Simulation summary

## L10 PtZn, ε_biax = -1.2% in the (001) plane
PBE results
D(E) averaged from about 0.2 eV below to about 0.2 eV above E_F: 0.240 states/eV per atom
Fermi velocity averaged over the Fermi surface: 11.03 10⁵ m/s
strain energy: 2.047 meV per atom
direction-averaged in-plane stress σ_ip (positive for tension): -1.864 GPa

## ScBi2FeO6 (R3), +2.25% biaxial strain in the (0001) plane, other dimensions held
LDA+U results
remark: not the ground state
maximum site-projected spin moment: 4.208 Bohr magnetons

## Sr2TiNbSe6 (P-3m1)
LDA results
density of states at the Fermi level: 0.185 states/eV per atom

## TiSiC2 (R3m), -1% uniaxial strain along [0001]
PBEsol results
computed E_g^dir: 1.378 eV

## Ga5InN6 (C2/m)
PBEsol results
average distance from the Ga site to its 6 nearest neighbors: 2.139 Å

## CdHgZn2S4 (P3m1), +2.4% biaxial strain in the (0001) plane
Stillinger-Weber (force field) results
remark: without LO-TO splitting
highest Γ-point phonon frequency: 444 cm⁻¹

## Li2CO3 (C2/m)
PBE results
atomic volume: 9.4 Å3/atom
expt.: Li2CO3 (C2/c): volume = 9.74 Å³/atom (diffraction)

## Ba2RuNbO6 (P4/mmm)
MACE-MPA-0 (machine-learned potential) results
G_VRH: 70.73 GPa
polycrystalline Young's modulus (Hill): 184.2 GPa
C11: 256.0 GPa
C12: 105.0 GPa
C13: 114.0 GPa
C33: 221.4 GPa

## MgZnO2 (R3m), at 2 GPa
HSE06@PBE results
computed E_g^dir: 3.505 eV
expt.: MgZnO2 (alloy, P63mc): band gap = 4.5 eV (film)

## BiSb3Se2Te4 (R3m), ε_biax = -4.5% in the (0001) plane
LDA results
atomic volume: 28.7 Å3/atom

## LiGaSTe (R3m)
PBEsol results
CBM effective mass: 0.27 m_e

## Mo2VReS8 (Pmm2)
r²SCAN+D3(BJ) results
D(E) averaged from about 0.4 eV below to about 0.4 eV above E_F: 0.387 states/eV per atom